We ran HSE on rhombohedral zinc oxide (ZnO) (R3m) (-3% biaxial strain in the (10-10) plane) and found that its calculated VBM–CBM gap is 2.41 eV. In experiments on unstrained ZnO (wurtzite, P63mc), the band gap is 3.2 eV.
When monoclinic ZrGeSi2O8 (Pm) is calculated with HSE, the CBM effective mass is 0.73 m₀.
When orthorhombic MoTi3Si4 (Pmmm) (-1.5% biaxial strain in the (001) plane) is calculated with PET-MAD-S 1.6 (machine-learned potential), the mean atomic volume is 14.2 Å3/atom.
We ran PET-OMAD-S (machine-learned potential) on tetragonal IrNb4Ti5 (P4/mmm) (on the lattice of Ti5Mo4Ir) and found that its G_Hill is 20.88 GPa, its Young's modulus (Voigt–Reuss–Hill average) is 60.29 GPa, its C11 is 203.7 GPa, its C12 is 189.4 GPa, its C13 is 150.7 GPa and its C33 is 222.2 GPa.
When tetragonal ZnBa2F6 (I4/mmm) is calculated with SevenNet-l3i5 (machine-learned potential), the formation energy from the elements is -3.39 eV/atom.
We ran r2SCAN+D3(BJ)-ATM on monoclinic C10H8I2N2Pt (C2/c) (at 1 GPa) (remark: doubtful) and found that its CBM effective mass is 2.60 m₀.
When cubic barium hexafluorosilicate (BaSiF6) (Fm-3m) is calculated with RS-DDH, the calculated Eg^dir is 12.84 eV.
When rhombohedral NiAlO3 (R3c) (on the lattice of TiNiO3) is calculated with DFT-LDA, the DOS within ~0.2 eV of EF is 0.370 states/eV per atom, the spin polarisation near the Fermi level is 41.18 % and the max. atomic spin moment ms is 0.683 μ_B.
When cubic Fe3V (Pm-3m) is calculated with DFT-LDA, the C12 is 252.1 GPa, the C44 is 201.6 GPa, the max. atomic spin moment ms is 0.871 μ_B, the isotropic Poisson ratio (VRH) is 0.304, the longitudinal acoustic velocity (polycrystalline average) is 7.438 km/s and the transverse acoustic velocity vT in polycrystalline form is 3.945 km/s.
When Ru6Cd5P (Immm) (at 20 GPa) is calculated with HSE, the DOS within ~0.4 eV of EF is 0.489 states/eV per atom, the spin polarisation near the Fermi level is -28.83 % and the max. atomic spin moment ms is 1.324 μ_B.
When Mn4Si7 (P-4c2) (+1.6% uniaxial strain along [001]) is calculated with r²SCAN, the CBM effective mass is 1.76 m₀.
When orthorhombic In2Au3Pd3 (Pmmm) (-1.5% uniaxial strain along [001]) is calculated with r²SCAN (remark: doubtful: two programs disagree under PBEsol), the index of refraction n for 193 nm light is 1.458.
When tetragonal ordered MgZr0.5Ti0.5Pd2Bi2 (I-4) is calculated with SevenNet-l3i5 (machine-learned potential), the bulk elastic modulus is 83 GPa.
When triclinic C22H24S2 (P-1) (at 1.5 GPa) is calculated with r2SCAN+D4, the calculated Eg^dir is 2.698 eV.
We ran HSE on Fe3B (I-42m) and found that its DOS within ~0.4 eV of EF is 0.308 states/eV per atom, its spin polarisation near the Fermi level is -39.16 % and its max. atomic spin moment ms is 3.061 μ_B.
We ran LAK on tetragonal CdPdCs2Br6 (I4/mmm) and found that its CBM effective mass is 0.79 m₀.
We ran r²SCAN on CuAuSn (I4/mmm) and found that its lattice constant a is 4.120 Å, its c lattice constant is 12.79 Å, its ρ is 11.60 g/cc, its avg. NN distance rNN is 2.685 Å, its shortest bond length from Cu to its first coordination sphere is 2.655 Å and its longest Cu–neighbour distance in the first coordination sphere is 2.913 Å.
When monoclinic SbO2IF8 (P21/c) is calculated with HSE06+D3(BJ), the mean atomic volume is 14.3 Å3/atom. Measurements on it find a volume of 14.60 Å³/atom (diffraction).
When orthorhombic PtCoRuV (Pmmm) is calculated with GGA-PBEsol, the formation energy from the elements is -0.31 eV/atom.
When Al3NbMo4 (P4/mmm) (-1% biaxial strain in the (100) plane) is calculated with PET-OMat-S (machine-learned potential), the strain energy is 3.958 meV/atom and the half-trace of the in-plane stress tensor (compression negative) is -4.016 GPa.
We ran HSE06+D3 on C8H12Cl4N4O2V2 (P-1) and found that its calculated VBM–CBM gap is 4.17 eV.
When SrGeF6 (R-3) is calculated with DFT-LDA (remark: doubtful: it relaxed to a cell whose proportions differ from the given one's by over 8%), the θD^el is 237.1 K.
We ran HISS on tetragonal ZnPt4Co (P4/mmm) and found that its calculated VBM–CBM gap is 0.00 eV.
When monoclinic Mo2As3 (C2/m) (-2% uniaxial strain along [001]) is calculated with r²SCAN, the longest As–neighbour distance in the first coordination sphere is 2.599 Å and the strain averaged over the two transverse directions is 0.505 %.